Simulation summary

Compound & Space group & System & lab value & Method & Remark & Result \\
\hline
ordered Mg$_{0.5}$Zn$_{0.5}$Se(11$\bar{2}$0) surface & P3m1 & slab thickness = 8.3 Å & - & DFT-PBE & - & E$_{surf}$ 0.32 J/m2 \\
L10 AuCu(110) surface & - & slab thickness = 4.0 Å & - & MACE-MPA-0 (machine-learned potential) & - & E$_{surf}$ 0.98 J/m2 \\
HfSiGe & F222 & - & - & DFT-PBEsol & - & electronic DOS in a window of about ±0.4 eV centered on the Fermi energy 0.314 states/eV per atom \\
2H beta-gallium selenide & - & atomically thin sheet, 4-layer-thick film & GaSe (P63/mmc): band gap = 3.5 eV (film, doped, 1 layer, 77 K, scanning tunnelling spectroscopy) & DFT-r2SCAN & - & computed VBM–CBM gap 1.60 eV \\
ordered Na$_{0.5}$Li$_{0.5}$SrH$_{3}$ & Fm$\bar{3}$m & - & - & DFT-PBE & - & cell volume per atom 12.4 Å3/atom \\
ordered HfS$_{1.5}$Se$_{0.5}$ & Cm & - & - & PBE+D3(BJ) & - & harmonic average of the effective mass of holes over crystal directions 0.389 m_0 \\
Zr$_{2}$TiN$_{3}$(10$\bar{1}$0) surface & P$\bar{3}$m1 & slab thickness = 10.9 Å & - & DFT-PBEsol & - & WF 3.59 eV \\
In$_{2}$AlP$_{3}$ & Cc & - & - & DFT (LDA) & - & cell volume per atom 23.1 Å3/atom \\
SnGe4 & C2/m & (100) surface, 18.2 Å film, hydrogen-capped & - & DFT-PBE & - & conduction band minimum below the vacuum level 4.32 eV \\
GaVC2 & R3m & germanium on the vanadium site, 1 in 7 & - & PET-OMat-S (machine-learned potential) & - & substitution energy 1.23 eV \\
cubic cadmium fluoride(111) surface & - & slab thickness = 9.3 Å & CdF2 (Fm-3m): ionisation energy = 11.7 eV (photoemission threshold, Ar-sputtered and annealed surface, UPS) & HSE06@PBE & - & ionization energy 9.89 eV \\
ordered Si$_{0.5}$Ge$_{0.5}$(0001) surface & R$\bar{3}$m & slab thickness 6.5 Å, H-passivated & - & DFT-r2SCAN & - & conduction band minimum below the vacuum level 3.35 eV \\
alpha-cristobalite GeO2 & P41212 & - & a = 4.99, c = 7.06 Å (α-cristobalite type) & DFT-PBEsol & - & cell parameter a 4.983 Å; cell length c 7.190 Å \\
ordered Zn$_{0.75}$Cd$_{0.25}$S & P$\bar{4}$3m & - & - & DFT-PBEsol & - & theoretical density 4.427 g/cc; mean nearest-neighbor separation 2.352 Å; cell parameter a 5.472 Å; average distance from Cd to its 4 nearest neighbors 2.485 Å; average distance from Zn to its 4 nearest neighbors 2.333 Å \\
Ge3SSeTe & Cm & neutral germanium-on-tellurium antisite, 24-atom cell, from the pure elements & - & DFT-PBEsol & - & energy of formation 1.39 eV \\
Ni$_{2}$InSb(010) surface & Pmn2$_{1}$ & slab thickness = 6.1 Å & - & DFT-PBEsol & - & computed VBM–CBM gap 0.00 eV \\
LaScTa2O8 & Cm & neutral oxygen vacancy (site 4 of 8), 24-atom cell, from the pure elements & - & SevenNet-l3i5 (machine-learned potential) & - & energy of formation 5.93 eV \\
chalcopyrite zinc germanium phosphide & - & neutral zinc-on-phosphorus antisite ($\mathrm{Zn_{P}}$), vs. pure elements, 32 atoms/cell & - & vdW-DF & doubtful: it includes the strain energy of another functional's geometry & energy of formation 1.87 eV \\
gallium antimonide (GaSb) & I$\bar{4}$m2 & (100)-oriented surface, slab thickness = 16.4 Å & bulk GaSb (zinc blende, F-43m): band gap = 0.72 eV (300 K, optical absorption) & DFT (LDA) & - & computed VBM–CBM gap 0.00 eV \\
Ge$_{2}$As$_{2}$Te$_{5}$ & P$\bar{3}$m1 & neutral tellurium-on-arsenic antisite ($\mathrm{Te_{As}}$), vs. pure elements, 36 atoms/cell & - & rev-vdW-DF2 & - & energy of formation 0.62 eV \\
ordered CaZnS$_{1.5}$Se$_{0.5}$(11$\bar{2}$0) surface & P3m1 & slab thickness = 4.2 Å & - & DFT-r2SCAN & - & computed direct gap E$_{g}$,dir 3.167 eV \\
β-ruthenium tetraphosphide & - & - & band gap = 0.64 eV (h, triclinic, powder, 400 to 550 K, thermal gap, twice the resistivity activation energy, resistivity vs temperature) & DFT-PBE & - & computed VBM–CBM gap 1.07 eV \\
B$_{3}$NP$_{2}$(100) surface & Imm2 & slab thickness = 4.5 Å & - & PET-OMat-S (machine-learned potential) & - & E$_{surf}$ 1.35 J/m2 \\
WSiC2 & P63mc & Ga substituting for Si, 25% Ga & - & DFT-PBE & doubtful & cell length c 11.26 Å; mean dopant-site bond length (CN = 4) 2.023 Å; atomic volume change ΔΩ/Ω$_{0}$ 2.800 % \\
ordered Ta$_{1.5}$Nb$_{0.5}$VN$_{3}$ & P3 & - & - & MACE-MPA-0 (machine-learned potential) & - & bulk elastic modulus 294 GPa \\
MgZn$_{2}$S$_{3}$ & P3m1 & neutral magnesium vacancy ($\mathrm{V_{Mg}}$) (site 1 of 2), supercell size: 36 atoms & - & DFT-PBEsol & doubtful: the moment doesn't fit the electron count, so bands are partly filled on this k-mesh & cell spin magnetic moment 1.251 μB; largest local spin magnetic moment μ$_{spin}$ 0.183 μB \\
VW$_{3}$Ge$_{2}$Si$_{6}$ & C2/m & substitutional arsenic on the silicon site ($\mathrm{As_{Si}}$) (next to 1 Ge, 4 Si, 3 V and 2 W), 1 out of 18 & - & PET-OMat-S (machine-learned potential) & - & substitution energy 0.54 eV \\
HfB2 & P-3m1 & - & - & DFT-PBE & - & electronic DOS in a window of about ±0.4 eV centered on the Fermi energy 0.085 states/eV per atom \\
TiZnGa$_{2}$ & P4/mmm & neutral titanium vacancy ($\mathrm{V_{Ti}}$), vs. pure elements, 32 atoms/cell & - & DFT-PBEsol & doubtful: it includes the strain energy of another functional's geometry & energy of formation 2.08 eV \\
Si3GeSn2 & I-4m2 & - & - & DFT-PBE & doubtful: the gap is so narrow that the bands may be inverted & electron effective mass 0.06 m_0 \\
Ca$_{3}$CdN$_{2}$I$_{2}$ & Cmm2 & - & - & DFT-PBEsol & - & theoretical density 3.841 g/cc; mean nearest-neighbor separation 2.424 Å; cell parameter a 7.880 Å; cell parameter along the b axis 7.981 Å; cell length c 7.074 Å; average distance from Ca to its 2 nearest neighbors 2.309 Å \\
Re$_{7}$B$_{3}$ & P6$_{3}$mc & substitutional tungsten on the rhenium site ($\mathrm{W_{Re}}$) (site 3 of 3), with 7.14% tungsten & - & DFT-PBEsol & - & cell parameter a 7.490 Å; cell length c 4.902 Å; mean dopant-site bond length (CN = 2) 2.280 Å; atomic volume change ΔΩ/Ω$_{0}$ 0.463 % \\